{"compound": "Rb2Zn2ThSeS4", "space_group": "Cmc21", "method": "HSE", "calculated VBM–CBM gap [eV]": 2.63}
{"compound": "Bi3O6Y", "space_group": "P2/c", "system": "pH: 7", "method": "a Pourbaix diagram (r²SCAN+U, with tabulated energies of ions and oxides)", "thermodynamic driving force for aqueous decomposition at pH 7 and a potential of 1.23 V [eV per atom]": 0.08, "proportion of atoms other than O and H forming aqueous or gaseous species at 1.23 V and pH 7 [%]": 25, "volume ratio of oxygen-containing solid products to the parent phase at pH 7 and 1.23 V": 0.7}
{"compound": "CdMgO6TeZn", "space_group": "Pna21", "method": "HSE", "calculated minimum direct energy gap [eV]": 3.27}
{"compound": "Nb2Ni8Sb2Tl", "space_group": "I4/mmm", "method": "r²SCAN", "formation enthalpy [eV per atom]": -0.19}
{"compound": "KPO3", "space_group": "P213", "method": "r²SCAN", "net spin moment [Bohr magnetons per atom]": 0.00}
{"compound": "KBa5(BO3)3Te", "space_group": "I4/mcm", "method": "HSE", "calculated SOC-corrected band gap [eV]": 2.22, "energy relative to the most stable decomposition products [meV atom⁻¹]": 34}
{"compound": "K7LiPb8O12", "space_group": "P1", "method": "HSE", "calculated VBM–CBM gap [eV]": 2.31}
{"compound": "N29Ti22(001) slab", "space_group": "C2/m", "method": "RPBE", "RPBE adsorption energy of Cl [eV]": 0.03}
{"compound": "K2Ni2Si2O7", "space_group": "P63/mcm", "method": "r²SCAN+U", "formation enthalpy [eV per atom]": -2.30}
{"compound": "ordered Sn0.5Ge0.5F4", "space_group": "C2/m", "method": "r²SCAN", "mean atomic volume [Å^3/atom]": 13.2}
{"compound": "BaZnSi", "space_group": "P4/nmm", "system": "(001) surface", "method": "r²SCAN", "surface energy [J/m²]": 0.22}
{"compound": "Y2ZnSe4", "space_group": "Fd-3m", "method": "r²SCAN+rVV10", "formation enthalpy [eV per atom]": -1.75}
{"compound": "N8Na2TaW5", "space_group": "P3m1", "method": "r²SCAN", "modulus of rigidity [GPa]": 154, "Young's modulus E [GPa]": 383}
{"compound": "AgAu11Be6O24", "space_group": "P-1", "method": "r²SCAN+rVV10", "formation enthalpy [eV per atom]": -0.99}
{"compound": "KOsF6", "space_group": "R-3", "observed": "volume = 15.14 Å³/atom (diffraction)", "method": "r²SCAN+rVV10", "mean atomic volume [Å^3/atom]": 13.9}
{"compound": "O8RbScTe2", "space_group": "P2/c", "method": "HSE", "calculated VBM–CBM gap [eV]": 3.27}
{"compound": "Ni8Sb8Zr7", "space_group": "F-43m", "method": "r²SCAN", "calculated density [g/cm³]": 7.71, "energy relative to the most stable decomposition products [meV atom⁻¹]": 2, "cohesive energy of the solid [eV per atom]": 4.96, "density of states at the Fermi level [per eV per atom]": 0.48}
{"compound": "Ra5Sb4Te3", "space_group": "R-3m", "method": "r²SCAN+rVV10", "calculated density [g/cm³]": 6.49, "energy relative to the most stable decomposition products [meV atom⁻¹]": 50, "cohesive energy of the solid [eV per atom]": 3.61, "density of states at the Fermi level [per eV per atom]": 0.08}
{"compound": "Ag3Hg2Sc", "space_group": "Amm2", "method": "r²SCAN", "calculated density [g/cm³]": 11.09, "cohesive energy of the solid [eV per atom]": 2.40, "density of states at the Fermi level [per eV per atom]": 0.48}
{"compound": "B4CoNiW4", "space_group": "Pmmm", "method": "r²SCAN", "mean atomic volume [Å^3/atom]": 10.2}
{"compound": "Al3CoTa2", "space_group": "R-3m", "method": "r²SCAN", "mean atomic volume [Å^3/atom]": 14.6}
{"compound": "Cl6Cs2LiSc", "space_group": "Fm-3m", "method": "DD-RSH-CAM with spin-orbit coupling", "calculated smallest vertical gap relative to the band gap Eg, both from DD-RSH-CAM [eV]": 0.00}
{"compound": "CsNaTe(001) slab", "space_group": "P4/nmm", "method": "r²SCAN", "semilocal ionisation potential IP = E_vac − EV [eV]": 2.99, "electron affinity Eea calculated with a semilocal XC functional [eV]": 0.27}
{"compound": "CuAl2-type NiTa2(110) slab", "method": "r²SCAN", "remark": "on the first side of (110), nearest to Ni and Ta", "kinetic barrier to dissociation of surface-bound H2 with the r2SCAN meta-GGA [eV]": 0.14, "r2SCAN TS energy for H2 dissociation relative to the gas-phase molecule and clean surface [eV]": -0.13, "r2SCAN dissociative adsorption energy of H2 (adjacent fragments) [eV]": -0.53}
{"compound": "HfO6Pb2Sn", "space_group": "R3", "method": "HSE", "calculated minimum direct energy gap [eV]": 4.15, "calculated SOC-corrected band gap [eV]": 3.88, "calculated density [g/cm³]": 9.60}
{"compound": "Cs2CaSnI6", "space_group": "P21/c", "system": "(111) surface", "method": "r²SCAN+rVV10", "surface energy [J/m²]": 0.24}
{"compound": "monoclinic tantalum trisulphide(10-1) slab", "space_group": "P21/m", "method": "r²SCAN+rVV10", "work function Φ [eV]": 4.87}
{"compound": "AlCaN3Sn", "space_group": "Cm", "method": "HSE", "net spin moment [Bohr magnetons per atom]": 0.00}
{"compound": "CoCuHf3InIrSb2(10-14) slab", "space_group": "P3m1", "system": "NSP calculation", "method": "r²SCAN", "remark": "may be polar", "surface energy [J/m²]": 1.84}
{"compound": "Ca9O9Pt2", "space_group": "I4/mmm", "method": "r²SCAN", "remark": "the magnetic order is undecided", "largest atomic magnetic moment [Bohr magnetons]": 0.63, "μ_0M_s [T]": 0.07, "magnitude of the spin polarisation P at the Fermi energy [%]": 66, "magnetic energy difference ΔE = E_other − EFM (lowest-energy other order) [meV per magnetic atom]": 0.0}
{"compound": "Bi2Mg8O11", "space_group": "Aem2", "method": "r²SCAN+U", "net spin moment [Bohr magnetons per atom]": 0.00}
{"compound": "InMg13Se7Te7", "space_group": "R3", "method": "HSEsol", "formation enthalpy [eV per atom]": -1.11}